1. MoRu (space group P4/mmm), keeping the NbRu lattice: revPBE+SOC near-Fermi-level density of states (DOS, window half-width ≈ 0.2 eV) 1.684 states/eV per atom, avg. Fermi velocity v_F 3.767 10⁵ m/s
2. GeInGa3Te7 (space group P3m1): r2SCAN+rVV10 volume 28 Å3/atom
3. cinnabar-type HgSe (space group P3221): PBE0@PBE calculated VBM–CBM gap 1.6 eV [measured: HgSe (F-43m): band gap 0.0 eV (zero-gap material)]
4. In2Ga3AlSb6 (space group P3m1), under +1.5% shear between [1-100] and [11-20]: PBE ⟨d_NN⟩ 2.718 Å, shortest Ga nearest-neighbour distance 2.686 Å, distance from gallium to the furthest atom in its first coordination sphere 2.743 Å
5. Ni2In3 (space group P-3m1), pressure: 4 GPa: PBEsol unit-cell edge length a 4.300 Å, c-axis length 5.235 Å, D_calc 9.146 g/cm^3, ⟨d_NN⟩ 2.594 Å, shortest Ni nearest-neighbour distance 2.592 Å, distance from nickel to the furthest atom in its first coordination sphere 2.893 Å [measured: Ni2In3 (P-3m1) at ambient pressure: a = 4.39 Å (experimental value quoted from a crystallographic compilation)]
6. BST50 (BaSrTi2O6) (space group P4mm): WC enthalpy of formation -3.4 eV/atom
7. barium iron tantalate (Ba2FeTaO6) (space group P4/mmm): HSEsol (remark: not the ground state) net magnetic moment μ 0.5 Bohr magnetons per atom
8. gamma titanium aluminide, -1.2% equibiaxial strain in (100): PBEsol near-Fermi-level density of states (DOS, window half-width ≈ 0.2 eV) 0.886 states/eV per atom, avg. Fermi velocity v_F 3.768 10⁵ m/s, strain energy 3.872 meV per atom, mean in-plane stress (negative in compression) -2.808 GPa
9. GeZr3O8 (space group Pmmm), keeping the HfZr3O8 lattice: PBE0 calculated smallest valence-to-conduction band gap at the same k-point 3.111 eV
10. Pb3Se2Te (space group P-6m2): PET-MAD-S 1.6 (machine-learned potential) volume 39 Å3/atom
11. CdMg4S4Te (space group R3m), -2% equibiaxial strain in (0001): PBE calculated smallest valence-to-conduction band gap at the same k-point 0.454 eV
12. Eu4PrB3O10 (space group Cm): PBE+U enthalpy of formation -3.3 eV/atom
13. InAlP2 (space group P-4m2), -2% strain applied along the [001] axis: PBEsol unit-cell edge length a 4.036 Å, c-axis length 5.551 Å, D_calc 3.741 g/cm^3, ⟨d_NN⟩ 2.416 Å, shortest P nearest-neighbour distance 2.381 Å, distance from phosphorus to the furthest atom in its first coordination sphere 2.522 Å
14. PbSnSeTe (space group P4/mmm), -1.5% equibiaxial strain in (001): SCAN strain energy 6.088 meV per atom, mean in-plane stress (negative in compression) -2.156 GPa
15. tantalum mononitride (TaN) (space group P-62m), ε_biax = +3% in the (0001) plane, all other strains zero: AM05 near-Fermi-level density of states (DOS, window half-width ≈ 0.2 eV) 0.105 states/eV per atom, strain energy 47.17 meV per atom, mean in-plane stress (negative in compression) 20.93 GPa
16. alpha-GeTe (space group R3m): PET-OMat-S (machine-learned potential) volume 28 Å3/atom [measured: GeTe (Fm-3m): volume 27.16 Å³/atom (diffraction)]
17. Li3Ta2NbO9 (space group P-3m1): PBE volume 12 Å3/atom
18. Sb2GaP3 (space group Imm2): PBEsol D_calc 5.295 g/cm^3, ⟨d_NN⟩ 2.498 Å, unit-cell edge length a 3.881 Å, cell length b 15.84 Å, mean bond length between the Sb site and its 4 nearest neighbours 2.690 Å
19. CsRbLi4Br6 (space group C2/m): HSE06@PBE calculated smallest valence-to-conduction band gap at the same k-point 5.253 eV
20. CoCuIn2 (space group P4/mmm): PBE (remark: not the ground state) near-Fermi-level density of states (DOS, window half-width ≈ 0.2 eV) 0.338 states/eV per atom, avg. Fermi velocity v_F 6.720 10⁵ m/s, DOS spin polarization near E_F -9.56 %, highest spin magnetic moment among all atomic sites 0.806 Bohr magnetons
21. Fe2PtNi9 (space group P4/mmm): EAM (force field) volume 11 Å3/atom
22. Ge2NF (space group Aem2), pressure: 1.5 GPa: PBE0@PBE calculated VBM–CBM gap 1.7 eV
23. MgCdZn2O4 (space group Pm): PBE hole effective mass m_h* harmonically averaged over directions 0.573 m_0
24. zinc silicon nitride (ZnSiN2) (space group P3m1): PBE c13 76.57 GPa, c33 366.5 GPa, c44 71.72 GPa, Poisson's ratio (Hill) 0.268, isotropic aggregate V_P 7.838 km/s, transverse elastic wave velocity in the polycrystal 4.412 km/s